Computed values

formula; space group; theory; remark; result; expt.
V(OH)F; Cc; r²SCAN; -; "site magnetic moment (max.) 2.22 Bohr magnetons; μ_0M_s 0.00 T; energy of the lowest non-ferromagnetic order relative to the ferromagnetic state -82 meV per magnetic atom"; -
hexagonal MnCl; P63/mmc; r2SCAN+U; -; "site magnetic moment (max.) 4.48 Bohr magnetons; μ_0M_s 0.00 T; energy of the lowest non-ferromagnetic order relative to the ferromagnetic state -76 meV per magnetic atom"; -
CsPdMoF6; Imma; r²SCAN; -; "site magnetic moment (max.) 1.58 Bohr magnetons; μ_0M_s 0.07 T; energy of the lowest non-ferromagnetic order relative to the ferromagnetic state -104 meV per magnetic atom"; -
orthorhombic MnCaO3; Pnma; r2SCAN+U; -; "site magnetic moment (max.) 2.53 Bohr magnetons; μ_0M_s 0.00 T; energy of the lowest non-ferromagnetic order relative to the ferromagnetic state -20 meV per magnetic atom"; ordered moment = 2.75 μB (orthorhombic perovskite, for Mn)
triclinic CoNiF6; P-1; r2SCAN+U; -; "site magnetic moment (max.) 3.09 Bohr magnetons; μ_0M_s 0.13 T; energy of the lowest non-ferromagnetic order relative to the ferromagnetic state -69 meV per magnetic atom"; -
tetragonal Cu2GdGe2; I4/mmm; r²SCAN; -; "site magnetic moment (max.) 7.09 Bohr magnetons; μ_0M_s 0.00 T; abs((N_↑ − N_↓)/(N_↑ + N_↓)) at EF 0.0 %; energy of the lowest non-ferromagnetic order relative to the ferromagnetic state -5 meV per magnetic atom"; -
triclinic ThFeI5Br; P-1; r2SCAN+U+rVV10; -; "site magnetic moment (max.) 3.59 Bohr magnetons; μ_0M_s 0.00 T; energy of the lowest non-ferromagnetic order relative to the ferromagnetic state -2 meV per magnetic atom"; -
monoclinic MnLi2F4; P21/c; r2SCAN+U; -; "site magnetic moment (max.) 4.26 Bohr magnetons; μ_0M_s 0.00 T; energy of the lowest non-ferromagnetic order relative to the ferromagnetic state -10 meV per magnetic atom"; -
Sc3Cr2O3Cl9; P-3; r2SCAN+rVV10; the magnetic order is undecided; "site magnetic moment (max.) 2.71 Bohr magnetons; μ_0M_s 0.21 T; energy of the lowest non-ferromagnetic order relative to the ferromagnetic state 0.0 meV per magnetic atom"; -
tetragonal CrMgK2F6; P4/mbm; r2SCAN+U; the magnetic order is undecided; "site magnetic moment (max.) 3.10 Bohr magnetons; μ_0M_s 0.34 T; energy of the lowest non-ferromagnetic order relative to the ferromagnetic state 0.0 meV per magnetic atom"; -
monoclinic Fe2O3; Cm; r²SCAN; -; "site magnetic moment (max.) 3.79 Bohr magnetons; μ_0M_s 0.53 T; energy of the lowest non-ferromagnetic order relative to the ferromagnetic state -369 meV per magnetic atom"; "Fe2O3 (hematite, R-3c): ordered moment = 4.9 μB (for Fe, bulk); Fe2O3 (γ, cubic spinel structure, Fd-3m): saturation magnetisation = 0.503 T (powder)"
CrNi2B4; P42/mmc; r²SCAN; -; "site magnetic moment (max.) 1.80 Bohr magnetons; μ_0M_s 0.00 T; abs((N_↑ − N_↓)/(N_↑ + N_↓)) at EF 0.0 %; energy of the lowest non-ferromagnetic order relative to the ferromagnetic state -70 meV per magnetic atom"; -
monoclinic MoTl3Cl5; Pc; r2SCAN+U+rVV10; -; "site magnetic moment (max.) 2.75 Bohr magnetons; μ_0M_s 0.00 T; energy of the lowest non-ferromagnetic order relative to the ferromagnetic state -24 meV per magnetic atom"; -
cubic CoRb2I4; Fd-3m; r2SCAN+U; the magnetic order is undecided; "site magnetic moment (max.) 2.63 Bohr magnetons; μ_0M_s 0.00 T; energy of the lowest non-ferromagnetic order relative to the ferromagnetic state 0.0 meV per magnetic atom"; -
tetragonal FeCaSi; P4/nmm; r²SCAN; -; "site magnetic moment (max.) 2.55 Bohr magnetons; μ_0M_s 0.00 T; abs((N_↑ − N_↓)/(N_↑ + N_↓)) at EF 0.0 %"; -
orthorhombic FeSc2Si2; Immm; r²SCAN; -; "site magnetic moment (max.) 1.94 Bohr magnetons; μ_0M_s 0.00 T; abs((N_↑ − N_↓)/(N_↑ + N_↓)) at EF 0.0 %; energy of the lowest non-ferromagnetic order relative to the ferromagnetic state -73 meV per magnetic atom"; -
tetragonal Sn2MnF6; P42/m; r2SCAN+U; -; "site magnetic moment (max.) 4.28 Bohr magnetons; μ_0M_s 0.00 T; energy of the lowest non-ferromagnetic order relative to the ferromagnetic state -1 meV per magnetic atom"; -
rhombohedral V2CrGaO6; R3; r2SCAN+U; -; "site magnetic moment (max.) 2.42 Bohr magnetons; μ_0M_s 0.00 T; energy of the lowest non-ferromagnetic order relative to the ferromagnetic state -7.1 meV per magnetic atom"; -
orthorhombic NiFeB2; Pmc21; r²SCAN; -; "site magnetic moment (max.) 1.96 Bohr magnetons; abs((N_↑ − N_↓)/(N_↑ + N_↓)) at EF 0.0 %"; -
Cs2MoBr6; Fm-3m; r2SCAN+U; the magnetic order is undecided; "site magnetic moment (max.) 1.62 Bohr magnetons; μ_0M_s 0.07 T; energy of the lowest non-ferromagnetic order relative to the ferromagnetic state 0.0 meV per magnetic atom"; -
CoFe5O8; C2/m; HSE06; -; "site magnetic moment (max.) 3.99 Bohr magnetons; μ_0M_s 0.55 T; energy of the lowest non-ferromagnetic order relative to the ferromagnetic state -191 meV per magnetic atom"; -
tetragonal Ru2EuP2; I4/mmm; PBE; -; "site magnetic moment (max.) 6.71 Bohr magnetons; μ_0M_s 0.93 T; abs((N_↑ − N_↓)/(N_↑ + N_↓)) at EF 39 %; energy of the lowest non-ferromagnetic order relative to the ferromagnetic state 12 meV per magnetic atom"; -
tetragonal AlTc; P4/mmm; r²SCAN; -; "site magnetic moment (max.) 1.10 Bohr magnetons; μ_0M_s 0.00 T; abs((N_↑ − N_↓)/(N_↑ + N_↓)) at EF 0.0 %; energy of the lowest non-ferromagnetic order relative to the ferromagnetic state -14.4 meV per magnetic atom"; -
KPd2F6; R-3; HSE06; -; "site magnetic moment (max.) 1.35 Bohr magnetons; μ_0M_s 0.00 T"; -
orthorhombic Fe9Ti3Si4; Cmmm; r²SCAN; -; "site magnetic moment (max.) 2.87 Bohr magnetons; μ_0M_s 0.26 T; abs((N_↑ − N_↓)/(N_↑ + N_↓)) at EF 98 %; energy of the lowest non-ferromagnetic order relative to the ferromagnetic state 4 meV per magnetic atom"; -
orthorhombic CoNaPO4; Aem2; PBE; -; "site magnetic moment (max.) 2.35 Bohr magnetons; μ_0M_s 0.00 T; energy of the lowest non-ferromagnetic order relative to the ferromagnetic state -22 meV per magnetic atom"; -
orthorhombic Fe4TiScSi4; Pmc21; r²SCAN; -; "site magnetic moment (max.) 2.15 Bohr magnetons; μ_0M_s 0.00 T; abs((N_↑ − N_↓)/(N_↑ + N_↓)) at EF 0.0 %; energy of the lowest non-ferromagnetic order relative to the ferromagnetic state -71 meV per magnetic atom"; -
CsFeO2; Pca21; HSE06; -; "site magnetic moment (max.) 3.71 Bohr magnetons; μ_0M_s 0.00 T; energy of the lowest non-ferromagnetic order relative to the ferromagnetic state -339 meV per magnetic atom"; CsFeO2 (Pbca): ordered moment = 3.9 μB (for Fe, neutron powder diffraction)
cubic Cr2S; Fm-3m; r²SCAN; -; "site magnetic moment (max.) 3.50 Bohr magnetons; μ_0M_s 0.00 T; abs((N_↑ − N_↓)/(N_↑ + N_↓)) at EF 0.0 %; energy of the lowest non-ferromagnetic order relative to the ferromagnetic state -349 meV per magnetic atom"; -
hexagonal Ru2Ba5O9Br2; P63/mmc; r2SCAN+rVV10; -; "site magnetic moment (max.) 1.38 Bohr magnetons; μ_0M_s 0.00 T; energy of the lowest non-ferromagnetic order relative to the ferromagnetic state -56 meV per magnetic atom"; -
Rb2CrSnCl6; P-1; r2SCAN+rVV10; -; "site magnetic moment (max.) 3.38 Bohr magnetons; μ_0M_s 0.00 T; energy of the lowest non-ferromagnetic order relative to the ferromagnetic state -8.8 meV per magnetic atom"; -
tetragonal Co5Mn3B2; P4/mbm; r²SCAN; the magnetic order is undecided; "site magnetic moment (max.) 3.37 Bohr magnetons; μ_0M_s 1.43 T; abs((N_↑ − N_↓)/(N_↑ + N_↓)) at EF 42 %; energy of the lowest non-ferromagnetic order relative to the ferromagnetic state 45 meV per magnetic atom"; -